First-principles data

We ran GAM on HfFe4Zr [F-43m, #216] (uniaxial strain ∥ [001]: -1%) and found that its computed band gap is 0.0 eV.
We ran HSE06 hybrid DFT on rutile VO2 [P42/mnm] (-2.25% uniaxial strain along [110], other dimensions held) and found that its net magnetic moment is 0.3 μB/atom.
We ran r2SCAN meta-GGA on LaY2Co2B2P3 [I4/mmm, #139] (remark: doubtful: it includes the strain energy of another functional's geometry) and found that its formation energy is -0.9 eV/atom.
When FePSe [P2_1/c, #14] is calculated with GGA-PBEsol (remark: doubtful: the gap is so narrow that the bands may be inverted), the mean electron effective mass is 1.95 m_e.
We ran GGA-PBEsol on Ru6CoNi3 [P4mm, #99] ((001) plane strained biaxially by -3.6%) and found that its strain normal to the (001) plane is 4.115 %.
We ran r2SCAN meta-GGA on ZrTa3C4 [Pm-3m, #221] and found that its volume is 12 Å³/atom.
When CdCu2O3 [Pmmn, #59] is calculated with r2SCAN meta-GGA, the formation energy is -0.9 eV/atom.
When Al4PAsSb2 [Cm, #8] (uniaxial strain ∥ [001]: +3%) is calculated with GGA-PBEsol, the volume is 26 Å³/atom.
When TiRuNi2Ge2 [P4mm, #99] is calculated with GGA-PBEsol, the formation energy is -0.4 eV/atom.
When zinc oxide (ZnO) [P3m1, #156] (uniaxial strain ∥ [11-20]: +1.2%) is calculated with r2SCAN meta-GGA, the volume is 12 Å³/atom. In the lab, unstrained ZnO (P63mc) shows a volume of 11.80 Å³/atom (diffraction).
When HfCoPdIn [P4/nmm, #129] is calculated with DFT-LDA (remark: doubtful: it includes the strain energy of another functional's geometry), the energy relative to the F-43m order is -59.42 meV/atom.
When TiPt7 [I4/mmm, #139] is calculated with r2SCAN meta-GGA, the density of states within about 0.2 eV of the Fermi level is 0.887 states/eV per atom.
When Ba2Ag2ZnO2Te2 [I4/mmm, #139] is calculated with GGA-PBEsol, the formation energy is -1.3 eV/atom.
When LiSc2BiO6 [R3, #146] (ordered R3 structure with 12% unlike-atom pairs) is calculated with MACE-MPA-0 (machine-learned potential), the elastic Debye temperature is 386.3 K.
When Ag3Ni4Si [P4/mmm, #123] (at 9 gigapascals) is calculated with r2SCAN meta-GGA (remark: doubtful: the average over energy may be far from the value at the Fermi level itself, and can even change the other way), the density of states within about 0.2 eV of the Fermi level is 0.705 states/eV per atom.
When Hf8Mo [I4/mmm] (on the lattice of Ta8Mo) is calculated with GAM, the computed band gap is 0.0 eV.